Computed values

[r²SCAN] chalcopyrite ZnGeP2 [I-42d]: K0 = 84 GPa; vs experiment: bulk modulus = 79 GPa (energy-dispersive x-ray diffraction in a diamond anvil cell)
[r²SCAN+rVV10] monoclinic P2H [C2/m]: K0 = 22 GPa
[r²SCAN] orthorhombic MnFe2Ge2 [Pmma]: K0 = 111 GPa
[r²SCAN] rhombohedral ordered Zr0.5Ti0.5C [R-3m]: K0 = 242 GPa
[r²SCAN] SrSn3O4 [P-62c]: K0 = 44 GPa
[r²SCAN+rVV10] tetragonal AgIn5Se8 [P-42m]: K0 = 34 GPa
[r²SCAN] β-Sr2GeN2: K0 = 67 GPa
[r²SCAN+D4] monoclinic GeSiSe3 [C2/m]: K0 = 24 GPa
[r²SCAN] Gd2SiO5 [C2/c]: K0 = 86 GPa
[r²SCAN+rVV10] monoclinic cadmium arsenate (Cd3(AsO4)2) [P2_1/c]: K0 = 83 GPa
[r²SCAN] rock-salt calcium telluride [Fm-3m], nonmagnetic calculation: K0 = 40 GPa; vs experiment: CaTe (NaCl type, Fm-3m): bulk modulus = 42 GPa (mean cation polyhedral modulus, equals crystal's by symmetry)
[r²SCAN] orthorhombic La4GeTe3 [Cmmm]: K0 = 56 GPa
[r²SCAN] Zr4Pt2N [Fd-3m]: K0 = 183 GPa
[r²SCAN+rVV10] cubic GdRuGa3 [Pm-3m]: K0 = 123 GPa
[r²SCAN+rVV10] trigonal gallium(I) sulfide (Ga2S) [P-3m1]: K0 = 53 GPa
[r²SCAN] trigonal ZrGa4C4 [P-3m1]: K0 = 163 GPa
[r²SCAN+rVV10] Sc5Si2Te [I4/mcm]: K0 = 85 GPa
[r²SCAN] orthorhombic SrGeSe2 [Pmc2_1]: K0 = 40 GPa
[r²SCAN+U+rVV10] tetragonal CaCo2O4 [I4_1/a]: K0 = 134 GPa
[PBEsol] tetragonal NiGa5 [I4/mcm]: K0 = 91 GPa
[r²SCAN+rVV10] orthorhombic Ca5Al2Bi6 [Pbam]: K0 = 38 GPa
[r²SCAN+U] Zn2Ti3O8 [P63mc]: K0 = 163 GPa
[r²SCAN] hexagonal V3Re2Ge [P6_3/mmc]: K0 = 260 GPa
[PBEsol] tetragonal La4In2O [I4/mmm]: K0 = 57 GPa
[r²SCAN] tetragonal Sc5GaS4 [I4/m]: K0 = 95 GPa
[r²SCAN+rVV10] GaAl4Sb5 [I-4]: K0 = 57 GPa
[r²SCAN] La2Zr2O7 [C2/m]: K0 = 99 GPa; vs experiment: La2Zr2O7 (Fd-3m): bulk modulus = 168 GPa (powder, synchrotron XRD in a diamond anvil cell)
[r²SCAN] tetragonal Ca2CdN2 [I4/mmm]: K0 = 83 GPa
[r²SCAN] monoclinic Tl2CeCu2Se4 [C2/m]: K0 = 36 GPa
[r²SCAN+U] tetragonal Sr8Fe8O23: K0 = 157 GPa
[r²SCAN] trigonal TiNb3Al2C2 [P3m1]: K0 = 176 GPa
[r²SCAN+U] infinite-layer SrCuO2 [P4/mmm]: K0 = 123 GPa